| compound | symmetry | measured | theory | remark | net spin moment [μ_B/atom] |
|---|---|---|---|---|---|
| hauerite (manganese disulfide) | Pa-3 | - | rev-vdW-DF2 | - | 0.33 |
| rhombohedral samarium | - | - | HSE06 hybrid DFT | in its own antiferromagnetic order; 4f moments left out | 0.00 |
| rock salt cobalt monoxide | - | - | r2SCAN meta-GGA | in its own antiferromagnetic order | 0.00 |
| NaCrSi2O6 | C2/c | - | AM05 | - | 0.30 |
| Cr2O3 | R-3c | - | PBE0 | in its own antiferromagnetic order | 0.00 |
| L12-ordered Mn3Ir | - | - | HSEsol | - | 1.03 |
| orthorhombic vanadium(III) oxide chloride (VOCl) | Pmmn | - | r2SCAN+D4 | in its own antiferromagnetic order | 0.00 |
| RbFeMo2O8 | P-3m1 | - | AM05 | in its own antiferromagnetic order | 0.00 |
| hcp Ho | P63/mmc | saturation moment per atom = 10.34 μB (magnetization) | OFR2 | 4f moments left out | 0.00 |
| C15 ZrCr2 | Fd-3m | - | HSE06+D3 | in its own antiferromagnetic order | 0.00 |
| layered LiVO2 | R-3m | - | r2SCAN+rVV10 | in its own antiferromagnetic order | 0.00 |
| Mo5Ge3 | P63/mcm | - | DFT (PBEsol) | - | 0.00 |
| rutile osmium dioxide | - | - | vdW-DF3-opt2 | - | 0.00 |
| monoclinic tungsten dioxide | - | - | revTPSS | - | 0.00 |
| Ni2MnIn | Fm-3m | net moment = 1.1 μB/atom | PBE+D3 | - | 1.05 |
| hexagonal Ti5Ge3 | P63/mcm | - | r2SCAN meta-GGA | - | 0.00 |